Q: What does MACE-MPA-0 (machine-learned potential) give for HfTi2GeO8 (#65)?
A: The volume is 11 Å³ per atom.

Q: What does PBEsol+DMFT give for Ti4IrCo (P4/mmm) (+1.2% shear strain between [100] and [001])?
A: The computed band gap is 0.0 eV.

Q: What does AK13 give for Ti2Pt2InSb (#122) (+2.4% biaxial strain in the (001) plane)?
A: The computed band gap is 0.8 eV.

Task: estimate the EAM (force field) result for Co2Pt3Ni2 (#107) (+2.4% uniaxial strain along [110]) (remark: doubtful).
Answer: volume 12 Å³ per atom

Q: What does MN12-SX give for cubic tungstia (at 10 GPa)?
A: The computed smallest direct gap is 3.254 eV.
When WO3 (P21/c) at ambient pressure is measured, the smallest direct gap is 3.5 eV (direct optical gap, photoelectrochemical).

Task: estimate the SCAN result for MgIrRhAl (#216).
Answer: formation energy -0.9 eV per atom

Q: What does r2SCAN give for InGa3Al2N6 (#21)?
A: The volume is 12 Å³ per atom.

Task: estimate the PBEsol result for SrNi2Ge2 (#139).
Answer: density of states within about 0.4 eV of the Fermi level 0.664 states/eV per atom

Task: estimate the DD-PBE0 result for C6H12O6Re2S2 (#2).
Answer: computed band gap 4.5 eV

Q: What does r2SCAN give for MgRuCo2C (P4/mmm) (+1.5% biaxial strain in the (001) plane) (remark: doubtful: the run may have ended in a false, metastable or unconverged electronic or spin state)?
A: The volume is 12 Å³ per atom.

Task: estimate the HSE06 result for Ca2PtRhSi2 (#11) (+1.5% biaxial strain in the (001) plane).
Answer: computed band gap 0.0 eV

Task: estimate the HSE06 result for body-centered tetragonal niobium(IV) oxide (#88).
Answer: computed band gap 1.5 eV
Experiment gives it a band gap of 0.88 eV.

Q: What does AM05 give for PdPtGe (P63mc)?
A: The computed band gap is 0.0 eV.

Task: estimate the r2SCAN result for Cu3AsS4 (#121) (remark: doubtful: the gap is so narrow that the bands may be crossed or inverted).
Answer: computed band gap 0.0 eV
Measurements on it find a band gap of 1.2 eV.

Task: estimate the B3PW91 result for GeSb6S10 (R-3m).
Answer: computed smallest direct gap 1.232 eV

Q: What does r2SCAN+rVV10 give for GeWSSe3 (#6)?
A: The density is 6.522 g/cm³, the mean distance to the nearest neighbour is 2.415 Å, the lattice constant a is 5.888 Å, the lattice constant b is 3.488 Å, the lattice constant c is 6.517 Å and the β of the conventional cell is 91.53 °.